ordered W$_{0.5}$Mo$_{0.5}$Pt in P4/mmm
functional: LDA (VWN)
remark: doubtful: it includes the strain energy of another functional's geometry
E − E(Pmm2): 66.21 meV atom⁻¹

SrMg$_{2}$Bi$_{2}$ in I4/mmm, -2% biaxial strain in the (001) plane
functional: HSE06 hybrid DFT
out-of-plane strain normal to (001): 0.893 %

ordered K$_{0.5}$Na$_{0.5}$InSi in P4mm
functional: r2SCAN+SOC
atomic volume: 26.7 A^3/atom

ordered Sc$_{0.75}$Al$_{0.25}$N in Cmmm
functional: PET-OMAD-S (machine-learned potential)
remark: without LO-TO splitting
highest phonon wavenumber at q = 0 (without LO–TO splitting): 705 cm-1

ScPtCoIn in F-43m
functional: r2SCAN meta-GGA
D$_{calc}$: 10.37 g/cm³
avg. NN distance r$_{NN}$: 2.782 Å
cell parameter a: 6.424 Å
average nearest-neighbor distance at the 8-coordinate Pt site: 2.782 Å

Y4AgZn in P4/mmm
functional: DFT (PBEsol)
formation energy: -0.20 eV/atom

zinc oxide (ZnO) in P3m1, +2.4% biaxial strain in the (0001) plane, other dimensions held
functional: PET-OMat-S (machine-learned potential)
minimum optical phonon frequency ω$_{min}$ at the Γ point (imaginary modes negative): 61.23 cm-1

ordered Ba$_{0.5}$Sr$_{1.5}$MgSbAs in Cm
functional: HSE06 hybrid DFT
atomic volume: 32.6 A^3/atom

ordered Mg$_{0.6}$Zn$_{0.4}$S$_{0.4}$Se$_{0.2}$Te$_{0.4}$ in Cm
functional: LDA+U
remark: doubtful: it includes the strain energy of another functional's geometry
energy of mixing ΔE$_{mix}$ (reference states: Zn$_{5}$S$_{2}$SeTe$_{2}$ and Mg$_{5}$S$_{2}$SeTe$_{2}$, both in space group Cm): 40.69 meV atom⁻¹

Zr$_{3}$Ir$_{2}$RhAl$_{3}$ in P-62m
functional: r2SCAN meta-GGA
formation energy: -1.00 eV/atom

Cs$_{2}$PdH$_{6}$ in Fm-3m
functional: HSE06 hybrid DFT
theoretical lowest direct bandgap: 4.382 eV

Cs$_{4}$Sn$_{3}$PbSb$_{4}$ in P3m1, -0.8% biaxial strain in the (10-10) plane
functional: r2SCAN meta-GGA
atomic volume: 41.8 A^3/atom

RbNaPtC2 in P3m1
functional: HSE06 hybrid DFT
atomic volume: 23.5 A^3/atom

barium zincate (BaZnO$_{2}$) in R-3m, at 3 GPa
functional: r2SCAN meta-GGA
atomic volume: 21.1 A^3/atom
measured: BaZnO2 (P3121) at ambient pressure: volume = 17.00 Å³/atom (diffraction)

Sr$_{2}$IrSnN$_{2}$ in Pmmm
functional: r2SCAN+rVV10
average DOS within approximately ±0.2 eV of the Fermi level: 0.235 states/eV per atom

ordered ZnS$_{0.8}$Te$_{0.2}$ in R3m
functional: SevenNet-0+D3(BJ) (machine-learned potential)
formation energy: -0.73 eV/atom

Nb2WCN2 in Amm2, shear strain of +1.5% between the [010] and [001] directions
functional: rev-vdW-DF2
average DOS within approximately ±0.2 eV of the Fermi level: 0.181 states/eV per atom

NbTiMn$_{4}$ in F-43m
functional: PET-OMat-S (machine-learned potential)
polycrystalline longitudinal sound velocity: 5.568 km s⁻¹
transverse sound velocity v$_{t}$ of the polycrystalline aggregate: 2.551 km s⁻¹
elastic Debye temperature θ$_{D}$: 364.4 K

Sr6Ag3Al2Sn in C2
functional: HSE06 hybrid DFT
remark: doubtful: it relaxed to a cell whose proportions differ from the given one's by over 8%
transverse sound velocity v$_{t}$ of the polycrystalline aggregate: 1.726 km s⁻¹
elastic Debye temperature θ$_{D}$: 177.8 K

ScCoNiB$_{2}$ in I-4m2
functional: SevenNet-0 (machine-learned potential)
formation energy: -0.62 eV/atom

CaPdTe in P-6m2
functional: HSE06 hybrid DFT
theoretical bandgap energy: 0.00 eV

CsSnH in Ama2
functional: HSE06 hybrid DFT
theoretical lowest direct bandgap: 1.131 eV

Cu2AgB in R3m, on the lattice of Pd2AgB
functional: r2SCAN meta-GGA
avg. NN distance r$_{NN}$: 2.294 Å
average nearest-neighbor distance at the 3-coordinate Cu site: 2.092 Å

SrAuIn$_{2}$Ge in I4mm, -0.5% uniaxial strain along [110]
functional: PET-OMat-S (machine-learned potential)
atomic volume: 25.3 A^3/atom

ordered AsSeI$_{0.75}$Br$_{0.25}$ in Cm
functional: r2SCAN+D3(BJ)
average electron effective mass: 0.25 m_e

NiAuAgIn in I-4m2
functional: HSE06 hybrid DFT
bulk modulus: 123 GPa

ordered Sn$_{0.5}$Si$_{0.5}$Pb$_{3}$ in P3m1
functional: DFT (PBEsol)
average DOS within approximately ±0.2 eV of the Fermi level: 0.377 states/eV per atom

brookite titanium dioxide, +4.5% shear strain between [100] and [001]
functional: DFT (PBEsol)
strain energy: 7.001 meV atom⁻¹
tangential stress: 4.679 GPa

iron disilicide (FeSi$_{2}$) in I4/mcm
functional: RPA@PBEsol
remark: not the ground state; doubtful: it includes the strain energy of another functional's geometry
formation energy: -0.17 eV/atom
measured: FeSi2 (Cmce): formation enthalpy = -18.6 kcal/mol (298 K)

orthorhombic lanthanum tantalate, -3.6% biaxial strain in the (010) plane
functional: r2SCAN meta-GGA
atomic volume: 13.2 A^3/atom
measured: unstrained LaTaO4 (Cmc21): volume = 13.72 Å³/atom (diffraction)

Nb$_{4}$Cu in C2/m
functional: MACE-MPA-0 (machine-learned potential)
formation energy: 0.08 eV/atom

TiTaCr$_{4}$ in F-43m, -1% biaxial strain in the (110) plane
functional: r2SCAN+rVV10
average DOS within approximately ±0.2 eV of the Fermi level: 0.554 states/eV per atom
strain energy: 3.185 meV atom⁻¹
average in-plane stress (σ$_{xx}$ + σ$_{yy}$)/2 (tensile > 0): -3.854 GPa